Computed values

* Sr3Ca3PbS8 (No. 166): DFT-LDA (remark: doubtful: it includes the strain energy of another functional's geometry) enthalpy of formation -1.85 eV per atom
* Lu3ScIn4 (No. 139): WC mean density of states in a window of roughly ±0.4 eV centred on E_F 0.789 states/eV per atom
* Zr2TiSb (No. 123): DFT (PBEsol) mean density of states in a window of roughly ±0.2 eV centred on E_F 1.114 states/eV per atom, Fermi-surface average of v_F 3.244 10⁵ m/s, isotropic shear modulus μ (Hill approximation) 40.98 GPa, E_Hill 110.1 GPa, elastic tensor component C11 133.0 GPa, elastic tensor component C12 113.9 GPa
* MgTiRhIn (No. 216): MS1 average electron effective mass 1.21 mₑ
* SrRuIrGa2 (No. 119): hybrid DFT (HSE06) lowest q = 0 optical phonon frequency ν_opt (minus sign if imaginary) 62.37 cm⁻¹
* RhPb2 (No. 225): MACE-MPA-0 (machine-learned potential) V/N 25.1 A^3/atom [expt.: RhPb2 (I4/mcm): volume = 21.64 Å³/atom (diffraction)]
* Mo2SSe2Te (No. 156): DFT-LDA (remark: doubtful: it includes the strain energy of another functional's geometry) enthalpy of formation -0.46 eV per atom
* Ti3VC2N2 (P4mm): DFT (r2SCAN) (remark: doubtful) basal-plane ρ_e-ph at 300 K 67.48 μΩ cm, phonon-limited electrical resistivity ρ_c at 300 K 304.6 μΩ cm, electron-phonon coupling constant λ 2.260, mean free path l_e of conduction electrons at 300 K 1.880 nm
* Be2Zn3Se3TeS (No. 8): DFT (PBEsol) ε(0) 9.5
* Ti2Pt3 (No. 12): DFT (PBEsol) lowest q = 0 optical phonon frequency ν_opt (minus sign if imaginary) 100.6 cm⁻¹
* KBiTe2 (No. 166): DFT (r2SCAN) (remark: without LO-TO splitting) ω_max(Γ) 130 cm⁻¹
* CuPtSb (No. 216): DFT-LDA enthalpy of formation -0.20 eV per atom
* SrSnF6 (No. 148): DFT (r2SCAN) average electron effective mass 0.61 mₑ
* CdZn2S2Se (No. 21), under biaxial strain of +1% in the (001) plane: DFT (PBEsol) E_strained − E_unstrained 1.308 meV/atom, half-trace of the in-plane stress tensor (compression negative) 1.053 GPa
* HfNbCN (No. 51): OFR2 mean density of states in a window of roughly ±0.2 eV centred on E_F 0.302 states/eV per atom
* PbB2SnO6 (No. 148): hybrid DFT (HSE06) bulk modulus B 119 GPa
* AuGaSe2 (No. 122): optB88-vdW V/N 25.8 A^3/atom
* ScAlN2 (No. 123), under biaxial strain of -0.8% in the (001) plane: DFT (r2SCAN) computed E_g (direct) 1.104 eV
* Zn4SiGeO8 (No. 216): rigid-ion Morse (force field) transverse elastic wave velocity in the polycrystal 4.007 km s⁻¹, Debye temperature from elastic constants 622.8 K
* RbLi2AsBr6 (No. 148): DFT (PBEsol) lowest q = 0 optical phonon frequency ν_opt (minus sign if imaginary) 41.11 cm⁻¹, average high-frequency dielectric constant 3.589, orientationally averaged refractive index in the long-wavelength limit 1.894, n_e − n_o -0.282
* ScWO4 (Cmmm), on the lattice of DyWO4: PET-OMat-S (machine-learned potential) lowest q = 0 optical phonon frequency ν_opt (minus sign if imaginary) 122.4 cm⁻¹
* VPtAl (No. 216): PET-MAD-S 1.6 (machine-learned potential) v_L (polycrystal) 5.096 km s⁻¹, transverse elastic wave velocity in the polycrystal 2.579 km s⁻¹, Debye temperature from elastic constants 335.6 K
* Si3C2 (Cm), -0.8% biaxial strain in the (001) plane: PET-OMAD-S (machine-learned potential) (remark: without LO-TO splitting) ω_max(Γ) 996 cm⁻¹
* BaSrAuSb (No. 216): hybrid DFT (HSE06) V/N 33.2 A^3/atom
* VCr3 (No. 71): hybrid DFT (HSE06) (remark: without LO-TO splitting) ω_max(Γ) 362 cm⁻¹
* BaCa2F6 (No. 71): DFT (PBEsol) average electron effective mass 0.53 mₑ
* chalcopyrite CuBSe2, [110] axis strained uniaxially by -1.5%: DFT (r2SCAN) V/N 16.8 A^3/atom
* half-Heusler LuNiSb, at p = 8 GPa: DFT (PBEsol) bulk modulus B 142 GPa
* TiCu2Al (No. 225), under biaxial strain of +2% in the (110) plane: DFT-LDA V/N 13.2 A^3/atom [expt.: unstrained TiCu2Al (Fm-3m): volume = 13.66 Å³/atom (diffraction)]
* NbAgCo3Ni (No. 160), under biaxial strain of +1.5% in the (0001) plane: DFT (PBEsol) (remark: without LO-TO splitting) ω_max(Γ) 382 cm⁻¹
* BaLaHf2O6 (No. 123): optPBE-vdW mean density of states in a window of roughly ±0.2 eV centred on E_F 0.540 states/eV per atom
* LaMnSbO6 (No. 149), under biaxial strain of -3% in the (10-10) plane: DFT (r2SCAN) (remark: without LO-TO splitting) ω_max(Γ) 717 cm⁻¹